DFT results

Q: What does DFT-HSE06 give for LiZn2GaS4 (space group I-42m) (at 10 GPa)?
A: The calculated VBM–CBM gap is 4.21 eV.

Task: estimate the WC result for zinc-blende CdSe (space group F-43m) (+2% uniaxial strain along [110], other dimensions held).
Answer: calculated VBM–CBM gap 0.38 eV
Experiment gives unstrained CdSe (zincblende, F-43m) a band gap of 1.7 eV (300 K).

Task: estimate the HSEsol result for CTi3 (space group No. 71).
Answer: calculated VBM–CBM gap 0.00 eV

Task: estimate the WC result for HfIn2Zn (space group No. 12).
Answer: calculated VBM–CBM gap 0.00 eV

Q: What does optB88-vdW give for Ge (space group P43212)?
A: The calculated VBM–CBM gap is 0.42 eV.

Task: estimate the BLYP result for Cu6TaVZn4 (space group No. 139).
Answer: calculated VBM–CBM gap 0.00 eV

Task: estimate the HSE06+D3(BJ) result for BiP3S2Te4 (space group R3m).
Answer: calculated VBM–CBM gap 0.20 eV

Q: What does DFT-HSE06 give for Ni6GeAs (space group P4/mmm) (on the lattice of Ni6SnAs)?
A: The calculated VBM–CBM gap is 0.00 eV.

Q: What does r2SCAN50 give for AlAs2Ga3P2 (space group No. 35)?
A: The calculated VBM–CBM gap is 3.92 eV.

Q: What does DFT-HSE06 give for CuNbO3 (space group No. 12)?
A: The calculated VBM–CBM gap is 2.21 eV.
Experimentally, it has a band gap of 2.0 eV.

Task: estimate the rMS-RPBEl result for Hg3Se4Te2Zn3 (space group No. 8) (under 2 GPa pressure).
Answer: calculated VBM–CBM gap 0.15 eV

Task: estimate the DD-RSH-CAM result for Ca2KRbSb2 (space group No. 99).
Answer: calculated VBM–CBM gap 2.34 eV